First-principles data

According to rev-vdW-DF2, SnPt2SSe5 (P3m1) (biaxial ε_∥ = -1.2%, (0001) plane) has a mean density of states in a window of roughly ±0.2 eV centred on E_F of 0.096 states/eV per atom, an E_strained − E_unstrained of 2.828 meV atom⁻¹ and an average in-plane stress (σ_xx + σ_yy)/2 (tensile > 0) of -1.776 GPa.
At the PET-OMat-S (machine-learned potential) level, Fe5Sn (P-3m1) (biaxially strained by -4.5% in the (0001) plane, cell otherwise fixed) shows an E_strained − E_unstrained of 48.56 meV atom⁻¹ and an average in-plane stress (σ_xx + σ_yy)/2 (tensile > 0) of -12.95 GPa.
According to WC+SOC, α-zirconium (P6_3/mmc) has a mean density of states in a window of roughly ±0.2 eV centred on E_F of 1.136 states/eV per atom and an average band velocity magnitude at E_F of 2.794 10⁵ m/s.
At the r²SCAN level, CuPTe3 (P4_2/mnm) (biaxially strained by -2.25% in the (001) plane, cell otherwise fixed) shows a mean density of states in a window of roughly ±0.4 eV centred on E_F of 0.424 states/eV per atom, an E_strained − E_unstrained of 9.272 meV atom⁻¹ and an average in-plane stress (σ_xx + σ_yy)/2 (tensile > 0) of -2.479 GPa.
Measurements on Ta2O5 (Pmmm) find a volume of 12.73 Å³/atom (diffraction). According to TPSS, tantalum pentoxide (C2/m) has a cell volume per atom of 18.6 Å^3/atom.
According to GW (G0W0@r2SCAN), Mg2ZrTiO6 (P4/mmm) has a calculated smallest direct gap of 2.171 eV.
At the GGA-PBEsol level, Au4Mg3 (Immm) shows a minimum optical phonon frequency ω_min at the Γ point (imaginary modes negative) of 54.82 cm-1.
According to PET-OMat-S (machine-learned potential), TiNb4Mo5 (P4/mmm) has a C44 of 13.30 GPa, a polycrystalline Poisson's ratio ν (Hill average) of 0.423, a longitudinal sound velocity v_l (polycrystalline) of 5.202 km/s, a S-wave velocity of the polycrystalline material of 1.900 km/s and a Debye temperature Θ_D from the average sound velocity of 251.2 K.
According to DFT-LDA, In2AlP3 (C2/m) (biaxial ε_∥ = +0.75%, (001) plane) has a mean density of states in a window of roughly ±0.2 eV centred on E_F of 0.323 states/eV per atom.
According to GGA-PBEsol, V3Ga3Al2 (Pmmm) has a calculated band gap of 0.00 eV.
At the r²SCAN level, CdZn4S3Se2 (I-4m2) shows an E_f of -0.88 eV/atom.
According to r²SCAN, Ru5Ge (Cmmm) (+4.5% [001]/[100] shear strain) has a ⟨d_NN⟩ of 2.591 Å, a d_min(Ge–first shell) of 2.614 Å and a largest Ge–ligand distance in the first coordination shell of 2.781 Å.
At the r²SCAN level, KScSSe (R3m) shows a minimum optical phonon frequency ω_min at the Γ point (imaginary modes negative) of 112.9 cm-1.
According to GGA-PBEsol, Co2Ni3Al3 (Amm2) has a total magnetic moment per atom of 0.13 μB per atom.
According to vdW-DF-cx, WNi4Al (F-43m) has a mean density of states in a window of roughly ±0.2 eV centred on E_F of 1.107 states/eV per atom and a spin polarization near the Fermi level of -1.31 %.
Measurements on ZnS (cubic, F-43m) find a band gap of 3.8 eV (single crystal). According to mBJ, ZnS (P3m1) has a calculated band gap of 3.74 eV.